DFT results

Crystal & Space group & System & lab value & Method & Remark & Result \\
\hline
Se1 Te2 Zn3 & I$\bar{4}$m2 & - & - & PET-MAD-S 1.6+D3(BJ) (machine-learned potential) & - & incompressibility 53 GPa \\
Pd2 Pt1 Te6 & R$\bar{3}$ & - & - & PBEsol & - & E$_f$ -0.38 eV per atom \\
Na2YSbO4 & P2/m & - & - & SevenNet-l3i5 (machine-learned potential) & - & modulus of rigidity (Hill average) 38.71 GPa; Young's modulus E in the Hill approximation 98.69 GPa; Poisson's ratio (Voigt–Reuss–Hill average) 0.275; longitudinal wave velocity of the polycrystalline aggregate 5.192 km s⁻¹; v$_t$ (polycrystal) 2.894 km s⁻¹; Debye temperature from elastic constants 394.4 K \\
Au1 Ca2 Pd1 & P4/mmm & - & - & HSE06 & - & density of states within about 0.2 eV of the Fermi energy 0.267 states/eV per atom; mean carrier speed at the Fermi energy 10.33 10⁵ m/s \\
TaZrCN & P63mc & - & - & MS1 & - & E$_f$ -1.01 eV per atom \\
I6 K2 Rb1 Y1 & R3 & - & - & PET-MAD-S 1.6 (machine-learned potential) & - & average volume per atom 49.3 Å³/atom \\
Mg4 S1 Se2 Te1 & C2/m & - & - & LMBJ & doubtful & m$_h$* (harmonic average over directions) 0.537 m_0 \\
Ta2 Ti2 W3 & R$\bar{3}$m & on the lattice of Ta2W3Mo2 & - & optB88-vdW & - & computed E$_{gap}$ 0.00 eV \\
P3 Sc4 Se1 & Pm$\bar{3}$m & on the lattice of Sc4As3Se & - & LDA & - & density of states within about 0.2 eV of the Fermi energy 0.219 states/eV per atom \\
CsAlSeS & Ama2 & +1% uniaxial strain along [001] & - & r2SCAN50 & - & computed direct band gap 6.415 eV; strain energy 0.126 meV/atom; tension-positive uniaxial stress 0.114 GPa \\
Ge1 Pd5 Ru1 Si2 & Amm2 & - & - & PBEsol & - & density of states within about 0.2 eV of the Fermi energy 0.477 states/eV per atom; modulus of rigidity (Hill average) 45.57 GPa; Young's modulus E in the Hill approximation 126.9 GPa; Poisson's ratio (Voigt–Reuss–Hill average) 0.392; longitudinal wave velocity of the polycrystalline aggregate 5.090 km s⁻¹; v$_t$ (polycrystal) 2.146 km s⁻¹ \\
O2 P2 S3 Sr2 & C2/m & - & - & PBEsol & without LO-TO splitting & top zone-centre optical mode 894 cm⁻¹ \\
Br3 Cs1 Mg1 & P6$_3$/mmc & - & - & r2SCAN & without LO-TO splitting & top zone-centre optical mode 327 cm⁻¹ \\
Ba1 C2 & C2/c & - & - & HISS & - & computed direct band gap 3.922 eV \\
InSbS3 & C2/m & -1% biaxial strain in the (100) plane & - & DD-RSH-CAM & - & computed direct band gap 2.096 eV \\
Au2 Ba1 Ge2 & I4/mmm & - & - & r2SCAN & - & average volume per atom 22.9 Å³/atom \\
Sc4Ag4Al3Ga & Imm2 & - & - & MACE-MPA-0 (machine-learned potential) & - & highest Γ-point phonon frequency of the simulation cell 295.1 cm⁻¹ \\
Co4 N1 & Pm$\bar{3}$m & - & - & r2SCAN+rVV10 & - & average volume per atom 10.1 Å³/atom \\
Ag2 Be1 Br3 I1 & Cm & - & - & r2SCAN & - & ⟨ε$_∞$⟩ 3.616; orientationally averaged refractive index in the long-wavelength limit 1.902 \\
beta-InSe & P63/mmc & - & band gap = 1.34 eV (as the energy of the lowest free exciton, at 17 K, by optical absorption, on a single crystal) & TASK & - & computed direct band gap 1.538 eV \\
B1 Co1 & Pnma & +1.5% shear strain between [001] and [010] & - & PBEsol & without LO-TO splitting & top zone-centre optical mode 723 cm⁻¹ \\
Al1 Li1 S4 Zn2 & I$\bar{4}$2m & - & - & r2SCAN & - & ρ$_{calc}$ 3.107 g/cc; average nearest-neighbour interatomic distance 2.297 Å; lattice parameter along the a axis 5.453 Å; unit-cell parameter c 10.53 Å; average nearest-neighbor distance at the 4-coordinate Li site 2.399 Å \\
B3 N2 P1 & R32 & - & - & r2SCAN+rVV10 & - & E$_f$ -0.73 eV per atom \\
Lu2 N1 S1 & P6$_3$/mmc & - & - & HSE06 & - & computed E$_{gap}$ 0.00 eV \\